RbBiCr4O14 (P21/c): theory against experiment

Volume
- calculated, r²SCAN: 15.69 Å³/atom
- measured: 15.68 Å³/atom (diffraction)